Task: estimate the HSEsol result for a (11-20)-oriented surface of potassium chromium disulfide (space group P-3m1, No. 164) (film 3.6 angstroms in thickness).
Answer: maximum atom-resolved spin moment 3.102 μ_B

Q: What does LC-ωPBE give for a Cr-for-Se substitution (CrSe) (site 1 of 3) in zirconium triselenide (space group P21/m, No. 11) (1/24 substitution)?
A: The maximum atom-resolved spin moment is 3.596 μ_B.

Task: estimate the DFT (PBEsol) result for Be2Nd2SiO7 (space group P-421m).
Answer: maximum atom-resolved spin moment 2.883 μ_B

Q: What does HSE06 hybrid DFT give for the (001) surface of wolframite-type NiMoO4 (space group P2/c) (4.9 Å film) (remark: not the ground state)?
A: The maximum atom-resolved spin moment is 1.682 μ_B.

Q: What does HSE06 hybrid DFT give for a Re-for-Nb substitution (ReNb) in barium metaniobate (space group Pbam, No. 55) (1/8 substitution) (remark: doubtful: differences from other cells or methods may come from unequal k-meshes, smearings or other settings)?
A: The maximum atom-resolved spin moment is 0.990 μ_B.

Task: estimate the HISS result for a neutral vacancy on the P sublattice (VP) (site 1 of 5) in In3Al3P5Sb (space group Cm, No. 8) (periodic cell with 36 atoms).
Answer: maximum atom-resolved spin moment 0.206 μ_B

Task: estimate the rVV10 result for NiS6F2 (space group C2/m, No. 12) (remark: not the ground state).
Answer: maximum atom-resolved spin moment 1.541 μ_B

Task: estimate the HISS result for the (11-20) surface of LiCrSe2 (space group R-3m) (11.0 Å film).
Answer: maximum atom-resolved spin moment 3.243 μ_B

Task: estimate the rVV10 result for MgMn2Cl6 (space group C2/m) (remark: not the ground state).
Answer: maximum atom-resolved spin moment 4.489 μ_B

Task: estimate the MVS result for a (10-11)-oriented surface of CaIr2O6 (space group P-31m, No. 162) (film 9.9 angstroms in thickness).
Answer: maximum atom-resolved spin moment 1.055 μ_B

Q: What does DFT (PBEsol) give for a (010)-oriented surface of manganese gallate (space group C2/m, No. 12) (film 6.0 angstroms in thickness) (remark: not the ground state)?
A: The maximum atom-resolved spin moment is 4.191 μ_B.

Task: estimate the HSEsol result for a (10-10)-oriented surface of rubidium iron molybdate (space group P-3, No. 147) (film 4.9 angstroms in thickness) (remark: not the ground state).
Answer: maximum atom-resolved spin moment 2.619 μ_B

Q: What does DFT (PBEsol) give for a (100)-oriented surface of Hf4VN4 (space group I4/m, No. 87) (film 3.4 angstroms in thickness) (remark: doubtful)?
A: The maximum atom-resolved spin moment is 1.676 μ_B.

Q: What does DFT (PBEsol) give for a (110)-oriented surface of Rb2Co2NiS4 (space group Fmmm, No. 69) (film 4.9 angstroms in thickness)?
A: The maximum atom-resolved spin moment is 1.643 μ_B.

Q: What does DFT (PBEsol) give for the (100) surface of KFeAgF6 (space group C2) (8.8 Å film) (remark: doubtful: the cells may be in different spin or electronic states, so their differences needn't come from the stated change)?
A: The maximum atom-resolved spin moment is 3.684 μ_B.

Task: estimate the r2SCAN+rVV10 result for Na2NiVF7 (space group Imma) (remark: not the ground state).
Answer: maximum atom-resolved spin moment 1.750 μ_B

Task: estimate the HSE06 hybrid DFT result for UGeTe (space group I4/mmm, No. 139).
Answer: maximum atom-resolved spin moment 1.927 μ_B
As measured, it has an ordered moment of 1.5 μB (for U, 4 K, neutron powder diffraction).

Q: What does HLE17 give for MgVO3 (space group Cmcm, No. 63)?
A: The maximum atom-resolved spin moment is 1.108 μ_B.

Task: estimate the HSE06 hybrid DFT result for Mg2MnSe3 (space group Imm2, No. 44) (remark: not the ground state).
Answer: maximum atom-resolved spin moment 4.512 μ_B

Q: What does HSE06 hybrid DFT give for lacunar spinel Mo4AlS8 (space group F-43m, No. 216)?
A: The maximum atom-resolved spin moment is 0.199 μ_B.

Q: What does r2SCAN+D3(BJ) give for VCl3 (space group P-31m)?
A: The maximum atom-resolved spin moment is 1.815 μ_B.

Task: estimate the WC result for a (110)-oriented surface of B2 ScCo (film 13.0 angstroms in thickness).
Answer: maximum atom-resolved spin moment 0.542 μ_B

Q: What does DFT (PBEsol) give for CuMnGaSeS2 (space group P1, No. 1) (remark: not the ground state)?
A: The maximum atom-resolved spin moment is 4.140 μ_B and the formation energy referenced to the Cm phases of CuMnGaS3 and CuMnGaSe3 is -0.136 meV atom⁻¹.

Task: estimate the HISS result for NbV3O8 (space group Pm).
Answer: maximum atom-resolved spin moment 1.484 μ_B

Task: estimate the r2SCAN meta-GGA result for RuCrO4 (space group Cmmm, No. 65).
Answer: maximum atom-resolved spin moment 2.049 μ_B

Task: estimate the r2SCAN meta-GGA result for H2FePO5 (space group C2/c, No. 15) (remark: not the ground state).
Answer: maximum atom-resolved spin moment 4.067 μ_B

Q: What does r2SCAN+rVV10 give for KMnVF6 (space group P312, No. 149)?
A: The maximum atom-resolved spin moment is 4.410 μ_B.

Task: estimate the HSE06 hybrid DFT result for LaMoO4 (space group C2/c, No. 15).
Answer: maximum atom-resolved spin moment 0.554 μ_B

Q: What does r2SCAN meta-GGA give for BaRuO4F (space group C2/m)?
A: The maximum atom-resolved spin moment is 0.451 μ_B.

Task: estimate the HSE06+D3(BJ) result for a sheet of VPt2SSe5 (space group Cm) (2 layers).
Answer: maximum atom-resolved spin moment 1.259 μ_B

Task: estimate the r2SCAN+D3(BJ)-ATM result for a (11-20)-oriented surface of La2RuAlO6 (space group R-3, No. 148) (film 11.1 angstroms in thickness).
Answer: maximum atom-resolved spin moment 0.663 μ_B

Task: estimate the mBJ result for a neutral vacancy on the Ti sublattice (VTi) (site 1 of 2) in SrCaTi2N4 (space group P4mm, No. 99) (periodic cell with 32 atoms).
Answer: maximum atom-resolved spin moment 0.658 μ_B